When neutral oxygen at an interstitial site in intermetallic La₄Zn₂In (space group R3̄m) (28-atom cell) is calculated with vdW-DF2, the electronic DOS in a window of about ±0.4 eV centered on the Fermi energy is 0.995 states/eV per atom. When a titanium-for-hafnium substitution in L21 AlNi₂Hf (1 in 8) is calculated with GGA-PBEsol, the electronic DOS in a window of about ±0.4 eV centered on the Fermi energy is 0.673 states/eV per atom. We ran PBEsol+DMFT on the (110) facet of PtRu₃GeSi₃ (space group P4mm) (4.2 Å film) and found that its largest paramagnetic-state d-shell local moment at long times is 0.139 μB, its largest instantaneous d-shell magnetic moment is 1.481 μB and its m*/m_band is 1.145. We ran rev-vdW-DF2 on lithium palladium iodide (Li₂PdI₆) (space group P3̄1m) and found that its formation energy per atom is -0.94 eV per atom. We ran r²SCAN on a neutral bromine vacancy in WTl₂Cl₄Br₂ (space group C2/m) (36-atom cell, from the pure elements) and found that its E_f is 2.95 eV. We ran HSE on the (10-10) surface of Mg3RhCu2In3 (space group P-62m) (13.1 Å film) (remark: doubtful) and found that its electronic DOS in a window of about ±0.2 eV centered on the Fermi energy is 0.389 states/eV per atom. When a (112̄0) surface slab of barium titanium fluoride (BaTiF₆) (about 7 Å thick, with Cl for the outermost F) is calculated with N12-SX, the IP is 8.91 eV. When iron nitride (FeN₄) (space group P1̄) is calculated with GGA-PBEsol, the volume is 7.2 Å³/atom. When the (112̄0) facet of ZrHfCS (space group R3m) (10.1 Å film) is calculated with r2SCAN+rVV10, the work function Φ is 3.59 eV. We ran rVV10 on an antimony-for-tin substitution in lead tin sulfide (Pb₃SnS₄) (space group Pm) (1 in 4) and found that its unit cell dimension a is 6.019 Å, its length of lattice vector b is 4.230 Å, its c lattice constant is 8.515 Å, its ⟨d⟩ from the doped site to its 6 NNs is 2.928 Å and its relative variation of the volume per atom is 0.055 %. We ran r²SCAN on a neutral indium vacancy (next to 4 As) in In₄NAs₃ (space group P4̄m2) (32-atom cell) (remark: doubtful) and found that its net magnetic moment of the simulation cell (spin only) is 0.110 μB and its maximum local spin moment is 0.013 μB. When La3AuS6 (space group P-1) is calculated with GGA-PBEsol, the bulk modulus B_0 is 57 GPa. We ran BEEF-vdW on a neutral iron vacancy in lanthanum titanium iron oxide (LaTi₂FeO₆) (space group R3) (40-atom cell) and found that its electronic DOS in a window of about ±0.4 eV centered on the Fermi energy is 0.427 states/eV per atom, its spin polarisation of the electronic states near the Fermi level is -59.53 %, its net magnetic moment of the simulation cell (spin only) is 10.11 μB and its maximum local spin moment is 3.500 μB. We ran HSE on a (110) film of NbPdZn2 (about 8 Å thick (on the ordered crystal's own axes), with W for the outermost Nb) and found that its work function Φ is 4.44 eV. When rhombohedral CrCl₃ is calculated with rev-vdW-DF2, the volume is 21.8 Å³/atom. Measurements on CrCl3 (P3212) find a volume of 22.60 Å³/atom (diffraction). When the neutral oxygen self-interstitial in barium iron tin oxide (Ba₃FeSn₂O₉) (space group P3̄m1) (30-atom cell) is calculated with r²SCAN, the net magnetic moment of the simulation cell (spin only) is 8 μB.